crystal; symmetry; case; theory; remark; result; observed
VMo2CrN4; P-3m1; -; MACE-MPA-0 (machine-learned potential); -; "VRH shear modulus G 180.5 GPa; E_Hill 469.8 GPa; elastic stiffness coefficient c11 593.2 GPa; elastic stiffness coefficient c12 259.1 GPa; elastic stiffness coefficient c13 280.0 GPa; elastic stiffness coefficient c33 752.3 GPa"; -
InGaSe2; R3m; -; PET-OMat-S+D3(BJ) (machine-learned potential); -; "VRH shear modulus G 16.13 GPa; E_Hill 40.91 GPa; elastic stiffness coefficient c11 74.24 GPa; elastic stiffness coefficient c12 24.25 GPa; elastic stiffness coefficient c13 12.21 GPa; elastic stiffness coefficient c33 37.89 GPa"; -
SiGe; #194; -; MACE-MPA-0 (machine-learned potential); -; "VRH shear modulus G 21.51 GPa; E_Hill 59.00 GPa; total-energy difference E − E_Cm 341.0 meV/atom"; -
Al2In2As3P; #6; -; PBEsol; -; "VRH shear modulus G 33.95 GPa; E_Hill 87.01 GPa; ν (Hill average) 0.281; HV (empirical estimate) 5.126 GPa; isotropic aggregate VP 4.953 km s⁻¹"; -
Fe3Co7; #156; -; PET-OMat-S (machine-learned potential); -; "VRH shear modulus G 72.30 GPa; E_Hill 174.4 GPa; elastic stiffness coefficient c11 233.4 GPa; elastic stiffness coefficient c12 95.31 GPa; elastic stiffness coefficient c13 20.44 GPa; elastic stiffness coefficient c33 177.9 GPa"; -
TaLi2SbO6; #148; -; CHGNet 0.3.0 (machine-learned potential); -; "VRH shear modulus G 75.19 GPa; E_Hill 187.6 GPa; elastic stiffness coefficient c11 214.2 GPa; elastic stiffness coefficient c12 50.15 GPa; elastic stiffness coefficient c13 92.55 GPa; elastic stiffness coefficient c33 222.1 GPa"; -
In2CuNi; #12; -; PET-OMat-S (machine-learned potential); -; "VRH shear modulus G 36.26 GPa; E_Hill 95.52 GPa; ν (Hill average) 0.317; isotropic aggregate VP 4.107 km s⁻¹; S-wave velocity of the polycrystalline material 2.125 km s⁻¹; Debye temperature (elastic) 269.3 K"; -
Ni3CoGeSi3; #6; -; GFN1-xTB (tight binding); doubtful: it relaxed to a cell whose proportions differ from the given one's by over 8%; "VRH shear modulus G 42.73 GPa; E_Hill 113.1 GPa"; -
AlGa2In2P5; #160; -; PET-OMat-S (machine-learned potential); -; "VRH shear modulus G 38.47 GPa; E_Hill 97.19 GPa"; -
GeSn4; #166; -; PBEsol; -; "VRH shear modulus G 22.78 GPa; E_Hill 58.46 GPa; elastic stiffness coefficient c11 77.63 GPa; elastic stiffness coefficient c12 31.07 GPa; elastic stiffness coefficient c13 25.43 GPa; elastic stiffness coefficient c33 85.35 GPa"; -
Li2ClF; #123; -; PBE; -; "VRH shear modulus G 26.51 GPa; E_Hill 65.50 GPa; elastic stiffness coefficient c11 82.75 GPa; elastic stiffness coefficient c12 10.53 GPa; elastic stiffness coefficient c13 26.60 GPa"; -
CaTiO3 (calcium titanate); #221; on the lattice of PbTiO3; MACE-MPA-0 (machine-learned potential); -; "VRH shear modulus G 83.99 GPa; E_Hill 209.0 GPa; elastic stiffness coefficient c11 244.3 GPa; elastic stiffness coefficient c12 82.01 GPa; elastic stiffness coefficient c44 85.94 GPa"; unstrained CaTiO3 (Pnma): shear modulus 105.5 GPa (polycrystal, pulse-echo ultrasonics)
ZrSi; Fm-3m; -; PET-OMat-S (machine-learned potential); -; "VRH shear modulus G 41.52 GPa; E_Hill 110.6 GPa; elastic stiffness coefficient c11 265.1 GPa; elastic stiffness coefficient c12 31.69 GPa; elastic stiffness coefficient c44 17.17 GPa"; -
Au2Mg; I4/mmm; -; MACE-MPA-0 (machine-learned potential); -; "VRH shear modulus G 25.41 GPa; E_Hill 69.94 GPa; elastic stiffness coefficient c11 97.72 GPa; elastic stiffness coefficient c12 84.95 GPa; elastic stiffness coefficient c13 87.79 GPa; elastic stiffness coefficient c33 156.4 GPa"; -
Ag2CuSn; P3m1; -; SevenNet-0 (machine-learned potential); -; "VRH shear modulus G 12.55 GPa; E_Hill 35.80 GPa; elastic stiffness coefficient c11 91.78 GPa; elastic stiffness coefficient c12 74.00 GPa; elastic stiffness coefficient c13 68.86 GPa; elastic stiffness coefficient c33 122.7 GPa"; -
Sc4GaN5; #160; -; PET-OMat-S (machine-learned potential); -; "VRH shear modulus G 48.53 GPa; E_Hill 130.4 GPa; elastic stiffness coefficient c11 223.3 GPa; elastic stiffness coefficient c12 99.16 GPa; elastic stiffness coefficient c13 91.53 GPa; elastic stiffness coefficient c33 242.6 GPa"; -